DFT results

crystal & symmetry & system & functional & result & measured \\
\hline
Pb$_{2}$SrTi$_{3}$O$_{9}$ & Amm2 & on the lattice of Ba2SrTi3O9 & r2SCAN & mean electron effective mass 0.85 electron masses & - \\
Ga$_{6}$PAs$_{5}$ & Cm & -1.5% biaxial strain in the (001) plane & PBE & volume 22.7 Å³ per atom & - \\
C15 CaAl$_{2}$ & - & - & PET-MAD-S 1.6 (machine-learned potential) & energy relative to the P6/mmm structure -84.22 meV/atom & - \\
wurtzite magnesium monoxide & P6$_{3}$mc & - & PET-OMat-S (machine-learned potential) & elastic constant C44 57.90 GPa; Poisson's ratio (Hill average) 0.315; longitudinal speed of sound in a polycrystal 7.944 km/s; transverse speed of sound in a polycrystal 4.126 km/s; elastic Debye temperature 597.0 K & MgO (Fm-3m): longitudinal speed of sound 9.71 km/s (Voigt-Reuss-Hill average of measured elastic constants), Debye temperature 936 K (298 K, from elastic constants); MgO (rock salt, Fm-3m): Poisson's ratio 0.18 (293 K), transverse speed of sound 6.049 km/s (300 K, Hill average of single-crystal elastic constants, ultrasonic pulse) \\